Computed values

| Crystal | Space group | System | experimental value | Functional | Remark | Result |
|---|---|---|---|---|---|---|
| (11-21) intermetallic ZrCoGa surface | P-62m | - | - | r2SCAN | on the ZrCo side of (11−21), next to Co, Ga and Zr | H2 dissociated-state energy with the fragments next to each other (r2SCAN meta-GGA) -1.29 eV |
| V72CrGe23N24 | Fmm2 | - | - | r2SCAN | the magnetic order is undecided | maximum local magnetic moment 2.03 Bohr magnetons; saturation magnetisation μ_0M_s 0.01 T; absolute DOS spin polarization at EF 4 % |
| Hf8C3N5 | I4/mmm | - | - | r2SCAN | - | atomic volume 11.9 Å^3/atom |
| intermetallic W11Mo5 | Pm | - | - | BEEF-vdW | - | enthalpy of formation 0.00 eV/atom |
| intermetallic V2RhIr5 | P4/mmm | - | - | r2SCAN | - | ρ_calc 17.59 g/cm³; energy above the convex hull of competing phases 14 meV/atom; cohesive energy Ec 6.82 eV/atom; D(EF) 0.43 per eV per atom |
| BiAl(BO3)2 | C2 | - | - | HSEsol | - | magnetization M 0.00 μB per atom |
| (110) In2SbSe surface | P4/mmm | - | - | PBEsol | - | work function Φ 4.36 eV |
| magnesium mercury sulfide (Mg2HgS3) | Cmc21 | - | - | r²SCAN+rVV10 | - | atomic volume 23.5 Å^3/atom |
| scandium nickel germanide (Sc4NiGe8) | Pmm2 | - | - | r2SCAN | - | atomic volume 17.8 Å^3/atom |
| potassium uranium oxide (KU2O6) | Fm-3m | - | - | r2SCAN | - | ρ_calc 6.72 g/cm³; energy above the convex hull of competing phases 39 meV/atom; cohesive energy Ec 6.42 eV/atom |
| pyrite-type PtP2 | - | - | - | r²SCAN+rVV10 | - | magnetization M 0.00 μB per atom |
| Cs2NaSb | P63/mmc | - | - | r²SCAN+rVV10 | - | ρ_calc 3.84 g/cm³; energy above the convex hull of competing phases -2 meV/atom; cohesive energy Ec 1.95 eV/atom |
| hafnium gallium aluminum carbide (Hf4GaAlC2) | P-6m2 | - | - | PBEsol | - | shear modulus 110 GPa; Young's modulus of elasticity 263 GPa |
| silver zinc indium sulfide (AgZn2InS4) | I-42m | (102) surface | - | r²SCAN+rVV10 | - | E_vac − E_VBM 5.97 eV |
| intermetallic LaMg6Sn2 | P-3m1 | - | - | r2SCAN | - | enthalpy of formation -0.27 eV/atom |
| K4Hf5O12 | P-3m1 | - | - | HSE06 | - | calculated smallest direct band-gap energy Eg,dir 4.73 eV |
| Mn2NbS6 | C2/m | - | - | r²SCAN+rVV10 | - | energy cost of exfoliation per unit area (ΔE_exf) 20.8 meV/Å^2; non-dispersion part of the exfoliation energy 3.77 meV/Å^2 |
| Tl2(IO3)3 | P-1 | (001) surface | - | r2SCAN | - | γ_surf 0.19 J/m² |
| copper zinc gallium telluride (CuZn2GaTe4) | I-42m | - | - | r²SCAN+rVV10 | - | enthalpy of formation -0.42 eV/atom |
| fluorite-type CuAl2 | Fm-3m | - | CuAl2 (I4/mcm): bulk modulus = 113.4 GPa (4.2 K, ultrasonic pulse-echo) | r2SCAN | - | incompressibility 108 GPa |
| (10-12) intermetallic Zr5Sn3 surface | P63/mcm | - | - | LDA | - | work function Φ 4.28 eV |
| Pt3Rh2Se10 | C2/m | - | - | r²SCAN+rVV10 | - | shear modulus 35 GPa; Young's modulus of elasticity 90 GPa |
| potassium aluminum titanium oxide (KAlTi3O8) | Cm | (20-1) surface | - | r2SCAN | may be polar | γ_surf 1.30 J/m² |
| perovskite GdTiO3 | - | - | - | r²SCAN+U | - | incompressibility 188 GPa |